DFT results

Au3Cu2 (P-3m1) by r²SCAN -> density of states within about 0.2 eV of the Fermi level 0.308 states/eV per atom
Mo6PtNi2 (P-3m1) by HSE -> formation energy 0.32 eV/atom
C49 zirconium disilicide, uniaxially strained by +1.5% along [100] by r²SCAN -> volume 16.9 Å³/atom [experiment: unstrained ZrSi2 (Cmcm): volume = 16.71 Å³/atom (diffraction)]
stannite Cu2CdGeSe4 (I-42m) by PET-OMat-S+D3(BJ) (machine-learned potential) -> volume 22.9 Å³/atom
TiMoCo5Pt (Pmm2) by PET-OMat-S (machine-learned potential) -> formation energy -0.24 eV/atom
RhC6N6H3 (P-31m), -1.2% biaxial strain in the (0001) plane by rVV10 -> volume 13.5 Å³/atom
HgMg3Se2Te2 (R3m) by GGA-PBEsol -> formation energy -0.80 eV/atom
Mn8Sn (I4/mmm) by r²SCAN -> volume 11.6 Å³/atom
Ba2DyBiO6 (Fm-3m) by GGA-PBEsol -> volume 15.8 Å³/atom [experiment: volume = 15.81 Å³/atom (diffraction)]
LaYPt4Ni6 (Immm), no spin by GGA-PBEsol -> density of states within about 0.4 eV of the Fermi level 1.081 states/eV per atom, energy relative to the ferromagnetic start 3.65 meV per Ni atom
LuZnGe (P63/mmc) by PBEsol+SOC -> density of states within about 0.2 eV of the Fermi level 0.473 states/eV per atom
Ag2TiN2 (P-3m1) by r²SCAN+SOC -> density of states within about 0.2 eV of the Fermi level 0.238 states/eV per atom